Calculated properties

intermetallic Mn2Fe3Co2 [Cm, monoclinic], +5.4% shear strain between [010] and [001]
functional: N12
theoretical electronic band gap: 0.00 eV

intermetallic Ti6InBi [Pm-3, cubic]
functional: v2-sregTM
theoretical electronic band gap: 0.00 eV

BiSbSeTe2, sheet
functional: PBEsol
remark: doubtful
ionization potential: 5.54 eV

Ru5Ir2Ni [R-3m]
functional: MACE-MPA-0 (machine-learned potential)
Voigt–Reuss–Hill shear modulus: 75.84 GPa
polycrystalline Young's modulus (Hill): 210.6 GPa
elastic stiffness constant C11: 500.7 GPa
elastic stiffness constant C12: 292.5 GPa
elastic stiffness constant C13: 176.3 GPa
elastic stiffness constant C33: 552.5 GPa

SiO2 [Fd-3m]
functional: rigid-ion Morse (force field)
atomic volume: 17.0 Å³ per atom
experiment: volume 15.04 Å³/atom (diffraction)

CuZn2GaTe4 (copper zinc gallium telluride) [I-42m, tetragonal]
functional: rSCAN
theoretical smallest direct gap: 1.106 eV

MoSn3S5Se3 [Cm, monoclinic]
functional: mBEEF
density of states within about 0.4 eV of the Fermi energy: 0.446 states/eV per atom

SrLaInO4 (strontium lanthanum indium oxide) [I4mm, tetragonal]
functional: HSE06
theoretical electronic band gap: 4.26 eV

C26H12Cl4GaTe14 [P2_1/m, monoclinic]
functional: r2SCAN+D3(BJ)
atomic volume: 19.1 Å³ per atom

Mn [Im-3m, cubic], at 10 GPa
functional: LDA
remark: doubtful
magnetization M: 0.29 μB per atom

MnTe [P42/mnm]
functional: PBEsol
remark: not the ground state
magnetization M: 2.45 μB per atom

NaCdAsO4 [I-4, tetragonal], on the lattice of NaZnAsO4
functional: HSEsol
electron band mass: 0.41 mₑ

intermetallic Nb2Ru3 [I4/mmm, tetragonal], on the lattice of V2Ru3
functional: PBEsol
theoretical electronic band gap: 0.00 eV
experiment: unstrained Nb2Ru3 (phase not stated): band gap 0 eV (a metal, no gap)

InGaWO6 [P-31c], -0.5% uniaxial strain along [0001]
functional: HSE06
theoretical electronic band gap: 4.12 eV

Cs2PdHgBr6 (cesium palladium mercury bromide) [I4/mmm, tetragonal]
functional: HSE06
theoretical electronic band gap: 2.52 eV

intermetallic Pd2CuGa [P4/mmm, tetragonal], -1.6% biaxial strain in the (001) plane
functional: PBEsol
remark: without LO-TO splitting
highest Γ-point phonon frequency: 239 cm^-1

kesterite Cu2ZnSnS4, -2.4% uniaxial strain along [110]
functional: r²SCAN
theoretical smallest direct gap: 0.531 eV

Cu2HgSiSeS2Te [Cm, monoclinic]
functional: PBEsol
formation energy: -0.29 eV/atom

TaSn3S2Se6 [P2/m, monoclinic]
functional: r2SCAN+rVV10
theoretical electronic band gap: 0.00 eV

intermetallic Ti3Co5 [Cmmm, orthorhombic], +0.5% uniaxial strain along [001]
functional: PBEsol+DMFT
highest long-lived on-site d-electron moment in the paramagnetic (PM) phase: 0.333 Bohr magnetons
largest equal-time local magnetic moment of any d shell: 1.615 Bohr magnetons
quasiparticle mass renormalization: 1.505

TiNiAgAl [F-43m]
functional: PET-OMat-S (machine-learned potential)
formation energy: -0.19 eV/atom

MoTlOCl4 [C2], +1% uniaxial strain along [001]
functional: TASK
maximum site-projected spin moment: 0.954 Bohr magnetons

SnSe2 (tin selenide) [P6_3/mmc, hexagonal]
functional: r2SCAN+rVV10
remark: doubtful: it includes the strain energy of another functional's geometry
total energy with respect to the P21/c structure: 178.7 meV atom⁻¹

intermetallic CoRu2Cu [P4/mmm, tetragonal]
functional: PBEsol
atomic volume: 12.1 Å³ per atom

MnFe2SiGe [Pm]
functional: PBEsol
atomic volume: 12.3 Å³ per atom

RuAgF6 (ruthenium silver fluoride) [R-3, rhombohedral], +1.2% uniaxial strain along [0001]
functional: r²SCAN
magnetization M: 0.38 μB per atom

C2H8FN4O4P [Cc, monoclinic], at 4.5 GPa
functional: DSH
theoretical electronic band gap: 8.85 eV

Zr4NiSi4 (zirconium nickel silicide) [C2/m, monoclinic]
functional: PET-OMat-S (machine-learned potential)
B0: 140 GPa

ordered TaMo0.5W0.5SiC3 [Cm, monoclinic]
functional: HSE06
atomic volume: 12.2 Å³ per atom

intermetallic MoRh3Pt4 [I4/mmm, tetragonal]
functional: LAK
formation energy: -0.16 eV/atom

CH3Cl3Sn [Pnma, orthorhombic], +1.2% shear strain between [001] and [010]
functional: r2SCANh
theoretical electronic band gap: 5.03 eV

ordered CdS0.25Se0.5Te0.25 [I-42m, tetragonal]
functional: PBEsol
formation energy: -0.53 eV/atom